First-principles data

Compound  Symmetry  Case  Method  Result  measured
SbCl3 (antimony trichloride)  P63/mmc  -  r2SCAN, on the structure from HSE06+D3, of the electrons alone, at long wavelengths  refractive index n (r2SCAN) 1.914; birefringence Δn (r2SCAN) 0.663  -
BiCaO2Br  C2/m  -  r2SCAN+rVV10  ΔHf -2.16 eV/atom  -
T2-Al2MgC2  -  -  r2SCAN+rVV10  volume 11.3 Å³ per atom  volume 11.49 Å³/atom (298 K, diffraction)
InZnPO4  Pna21  -  r2SCAN+rVV10  lowest optical phonon frequency ω_opt(Γ) 36 1/cm; wavenumber of the highest vibrational mode at the Brillouin zone center with TO–LO splitting 1099 1/cm; mean wavenumber of the polar vibrational modes 58 1/cm  -
In3MgBa  I-4m2  -  r²SCAN  net magnetic moment μ 0.00 Bohr magnetons per atom  -
TlLi6Ge  P4/mmm  -  linear response in r2SCAN  λe-ph 0.69  -
MnCu2P2  P-4m2  -  r²SCAN  volume 15.9 Å³ per atom  -
Zr2SiAs3  P-4m2  -  r2SCAN+rVV10, from the optical spectrum  plasma frequency ωp of the free electrons 3.85 eV  -
Cu2GeTe3 (copper germanium telluride)  Pm  -  rev-vdW-DF2  crystallographic density Dx 6.63 g/cm^3; signed distance to the hull of all other phases (positive above) 40 meV atom⁻¹; DOS at EF 0.32 per eV per atom  Cu2GeTe3 (phase not stated): density 5.92 g/cm³
Rh3PrB2  P6/mmm  -  GGA-PBEsol  charge-current spin polarization Pj (majority spin positive) 0.0 %; plasma frequency anisotropy ωp,max/ωp,mid 2.2  -
AuSrBaLi  Pmmn  -  PET-OMAD, harmonic, on a structure that the potential relaxed and DFT didn't  frequency of the softest zone-centre optic mode with a machine-learning interatomic potential (negative when imaginary) 26 1/cm; highest zone-centre mode wavenumber from an ML force field neglecting LO/TO splitting 300 1/cm; lowest cell-doubling zone-boundary phonon frequency (MLIP, imaginary modes shown as negative) 13 1/cm; largest imaginary phonon frequency from a machine-learning potential (given as negative, 0 if none) 0 1/cm; phonon ω_max (MLIP) 310 1/cm; ⟨ωph⟩ (ML potential) 114 1/cm  -
Pt2SeS  P-4m2  -  HSE06 with spin-orbit coupling  theoretical bandgap 1.38 eV  -
Y2O4  C2/m  -  HSE  theoretical bandgap 4.92 eV  -
LiPd4Al3  Im-3m  -  r²SCAN  net magnetic moment μ 0.00 Bohr magnetons per atom  -
LiYSe  R-3m  -  r²SCAN  crystallographic density Dx 4.23 g/cm^3; signed distance to the hull of all other phases (positive above) 56 meV atom⁻¹; crystal binding energy relative to isolated atoms 4.07 eV/atom; DOS at EF 0.40 per eV per atom  -
K2LiCoCl6  P-3m1  -  r2SCAN+rVV10  volume 22.8 Å³ per atom  -
Tl2SrO2  R-3m  -  HSE  volume 21.6 Å³ per atom  -
ZnSrCl4  I41/a  -  HSE  theoretical smallest direct band-gap energy Eg,dir 6.06 eV  -
In4Cu  P4/mmm  -  r2SCAN+rVV10  volume 23.3 Å³ per atom  -
GaMgLi  Pnma  wavelength: 350, thickness: 10  GGA-PBEsol  minimum ħω_p over polarizations 3.14 eV; principal plasma energy ratio ħω_p,mid/ħω_p,max 0.89; reflectance (350 nm) 77 %; plasmonic quality factor −ε1/ε2 at 350 nm 1.77; L* 89; a* 0.00  -
Cr4Se3S3  R3  -  r²SCAN  electron band mass 2.76 mₑ  -
Ni3LiN  Cmcm  -  r²SCAN  net magnetic moment μ 0.00 Bohr magnetons per atom  -
NbCoCa2O6  R-3  temperature: 300  r2SCAN+U  maximum directional κL at 300 K from the r2SCAN+U phonon Boltzmann transport equation 3.01 W/m·K; directionally averaged isotopically pure lattice thermal conductivity κ_lat at 300 K from the Boltzmann transport equation with r²SCAN+U 2.93 W/m·K; mean relative phonon linewidth at 300 K (r2SCAN+U) 4.0 %; relative coherence contribution to the lattice thermal conductivity at 300 K (r2SCAN+U) 22 %; 4-phonon to total scattering rate ratio τ_4ph⁻¹/τ_tot⁻¹ for heat-carrying modes (phonon BTE, r2SCAN+U, 300 K) 23 %; r2SCAN+U BTE phonon MFP at 50% thermal conductivity accumulation at 300 K 1.8 nm  -
TlLa3N  Pm-3m  -  r²SCAN  resistivity ρ at 300 K 42.0 micro-ohm cm  -